formula  space group  case  theory  remark  result  experimental value
orthorhombic In3B2SbAs4  Imm2  -3.6% [100] uniaxial strain  r2SCAN  -  lattice parameter a 3.750 Å; cell length b 4.015 Å; c 30.15 Å; volumetric mass density 5.762 g/cc; mean nearest-neighbour distance 2.368 Å; d_min(In–first shell) 2.560 Å  -
C2H12B2N2  P21/c  at 6 GPa  HSE06+D3  -  lattice parameter a 4.192 Å; cell length b 6.262 Å; c 9.150 Å; volumetric mass density 1.355 g/cc; mean nearest-neighbour distance 1.107 Å; d_min(H–first shell) 1.018 Å  C2H12B2N2 (P21/c): a = 4.576, b = 6.811 Å (single crystal, 100 K, single-crystal diffraction, on the paper's own axes)
orthorhombic RuCo2IrSi4  Pmmm  at a pressure of 10 GPa  r2SCAN  -  lattice parameter a 3.216 Å; cell length b 3.753 Å; c 7.516 Å; volumetric mass density 9.580 g/cc; mean nearest-neighbour distance 2.459 Å; d_min(Si–first shell) 2.453 Å  -
C30H36Br2N2O4  P-1  at 1 GPa  r²SCAN+D3(BJ)  doubtful: two programs disagree under rVV10  lattice parameter a 4.281 Å; c 18.11 Å; volume change -6.864 %  C30H36Br2N2O4 (P-1): a = 4.681, b = 8.334, c = 18.206 Å (153 K, X-ray diffraction, on the paper's own axes)
rhombohedral VZrHfS6  R3  -  rVV10  -  lattice parameter a 6.189 Å; c 17.28 Å; volumetric mass density 4.460 g/cc; mean nearest-neighbour distance 2.465 Å  -
Au2CuSn  Fm-3m  at 4 GPa  r2SCAN  -  lattice parameter a 6.496 Å; volumetric mass density 13.96 g/cc; mean nearest-neighbour distance 2.813 Å; average nearest-neighbor distance at the 8-coordinate Au site 2.813 Å  -
rhombohedral PdRbF6  R-3m  -  r2SCAN  -  lattice parameter a 7.621 Å; c 7.452 Å; volumetric mass density 4.065 g/cc; mean nearest-neighbour distance 2.009 Å  -
Mn23Si6  Fm-3m  at 1.5 GPa  PBEsol  -  lattice parameter a 10.95 Å; volumetric mass density 7.248 g/cc; mean nearest-neighbour distance 2.255 Å; average nearest-neighbor distance at the 8-coordinate Si site 2.271 Å  -
Mn6B2Si  Immm  -0.8% biaxial strain in the (100) plane  r2SCAN  -  lattice parameter a 6.688 Å; cell length b 6.704 Å; c 7.440 Å; volumetric mass density 7.553 g/cc; mean nearest-neighbour distance 2.058 Å; d_min(Mn–first shell) 2.024 Å  -
alpha-BFO  -  -  HSE06  -  lattice parameter a 5.577 Å; c 13.98 Å; volumetric mass density 8.276 g/cc; mean nearest-neighbour distance 2.002 Å; d_min(Bi–first shell) 2.234 Å; largest Bi–ligand distance in the first coordination shell 2.551 Å  a = 5.572, c = 13.835 Å (10 K, diffraction), density = 8.37 g/cm³
cubic CuNi4Se8  F-43m  -  PBEsol  -  lattice parameter a 9.876 Å; volumetric mass density 6.413 g/cc; mean nearest-neighbour distance 2.345 Å  -
monoclinic CH5NSe2  Pc  at a pressure of 4 GPa  HSE06+D3  -  lattice parameter a 3.888 Å; cell length b 5.348 Å; c 10.30 Å; volumetric mass density 2.931 g/cc; mean nearest-neighbour distance 1.216 Å; mean first-shell distance ⟨R⟩ for the Se site 1.804 Å  -
tetragonal SnAlCuSe4  I-4  -  HSE06  -  lattice parameter a 5.653 Å; c 11.10 Å; volumetric mass density 4.918 g/cc; mean nearest-neighbour distance 2.432 Å  -
monoclinic Au4Pd2Ti  C2/m  -  r2SCAN  -  lattice parameter a 9.180 Å; cell length b 3.924 Å; c 6.427 Å; volumetric mass density 15.18 g/cc; mean nearest-neighbour distance 2.781 Å; lattice parameter β (conventional cell) 97.58 degrees  -
BaSrBi4O12  C2/m  +1.6% biaxial strain in the (001) plane  r2SCAN  -  lattice parameter a 12.66 Å; cell length b 9.869 Å; c 5.539 Å; volumetric mass density 6.771 g/cc; mean nearest-neighbour distance 2.175 Å; d_min(Bi–first shell) 2.109 Å  -
orthorhombic TiHf2GeO8  Cmmm  -  r2SCAN  -  lattice parameter a 6.542 Å; cell length b 6.634 Å; c 6.169 Å; volumetric mass density 7.511 g/cc; mean nearest-neighbour distance 1.947 Å  -